First-principles data

Sb6SeTe8 (Cm) by TPSS (remark: doubtful: it includes the strain energy of another functional's geometry) -> enthalpy of formation -0.1 eV/atom
AgHf2Sb3 (P-4m2) by GGA-PBEsol -> enthalpy of formation -0.4 eV/atom
In2GaSb3 (I-4m2) by rSCAN (remark: doubtful: it includes the strain energy of another functional's geometry) -> enthalpy of formation -0.2 eV/atom
Li2GaAlGe2 (Ima2) by PET-OMat-S (machine-learned potential) -> enthalpy of formation -0.3 eV/atom
Ca2FeO3F (P4/nmm) by PBE+U -> enthalpy of formation -2.9 eV/atom
CaMnCO4 (Ccc2) by PBE+U -> enthalpy of formation -2.4 eV/atom
Ta7WC6Si2 (Cm) by LAK (remark: doubtful: it includes the strain energy of another functional's geometry) -> enthalpy of formation -0.3 eV/atom
Hf2ZrMoN4 (P4mm) by PET-OMat-S (machine-learned potential) -> enthalpy of formation -1.4 eV/atom
Sn5C7Si4 (P3m1) by rSCAN -> enthalpy of formation 0.9 eV/atom
TiMoSe2 (P-3m1) by PET-OMat-S (machine-learned potential) -> enthalpy of formation -0.5 eV/atom
Cu3Pt (Fm-3m) by r²SCAN -> enthalpy of formation -0.1 eV/atom [experiment: Cu3Pt (Pm-3m): formation enthalpy = -43.2 kJ/mol]
LiPd7 (Fm-3m) by GGA-PBEsol -> enthalpy of formation -0.2 eV/atom
Al4Se3S (P3m1) by r²SCAN (remark: doubtful: it includes the strain energy of another functional's geometry) -> enthalpy of formation -0.9 eV/atom
Pt3Mg3Ga2 (Pmm2) by GGA-PBE -> enthalpy of formation -0.5 eV/atom
Nb2VRe (P2/m) by PET-OMat-S (machine-learned potential) -> enthalpy of formation -0.1 eV/atom
Sn3Si5Ge8 (Cm), Cm atomic arrangement with 29% mixed pairs by PET-OMat-S (machine-learned potential) -> enthalpy of formation 0.1 eV/atom
TaNbN2 (P3m1) by GGA-PBEsol -> enthalpy of formation -0.9 eV/atom
Ni5AuSn2 (Amm2) by r²SCAN (remark: doubtful: it includes the strain energy of another functional's geometry) -> enthalpy of formation -0.1 eV/atom
antiperovskite Cr3GaN by RPBE -> enthalpy of formation -0.2 eV/atom
LiIn (R-3m) by MACE-MPA-0 (machine-learned potential) -> enthalpy of formation -0.2 eV/atom
Cd2MnWO6 (Fm-3m) by PBE+U -> enthalpy of formation -1.6 eV/atom
C14 Laves phase TiFe2 by GGA-PBEsol (remark: doubtful) -> enthalpy of formation -0.3 eV/atom [experiment: formation enthalpy = -81.6 kJ/mol, or -0.2819 eV/atom (298 K, solution calorimetry in liquid Al)]
VGeSi (Fdd2) by GGA-PBEsol -> enthalpy of formation -0.4 eV/atom
SnPtTe4 (P3m1) by PBE+rVV10L -> enthalpy of formation -0.3 eV/atom
Ga6AsSb5 (Cm) by GGA-PBE (remark: doubtful: it includes the strain energy of another functional's geometry) -> enthalpy of formation -0.2 eV/atom
PbSiCSn (Cm) by GGA-PBEsol -> enthalpy of formation 0.4 eV/atom
ZrSi2N4 (P21/m) by LDA (remark: doubtful: it includes the strain energy of another functional's geometry) -> enthalpy of formation -1.6 eV/atom
ScInN2 (C2/m) by SevenNet-0 (machine-learned potential) -> enthalpy of formation -0.8 eV/atom
TiNbCN (R3m) by PET-OMAD-S (machine-learned potential) -> enthalpy of formation -1.2 eV/atom
Sc3NiC4 (Immm) by GGA-PBEsol (remark: doubtful: it includes the strain energy of another functional's geometry) -> enthalpy of formation -0.5 eV/atom
cubic perovskite CaTiO3 by SevenNet-l3i5+D3(BJ) (machine-learned potential) -> enthalpy of formation -3.2 eV/atom [experiment: CaTiO3 (monoclinic): formation enthalpy = -1662 kJ/mol]
Y4ZnAs4O (P-43m) by SevenNet-0 (machine-learned potential) -> enthalpy of formation -1.5 eV/atom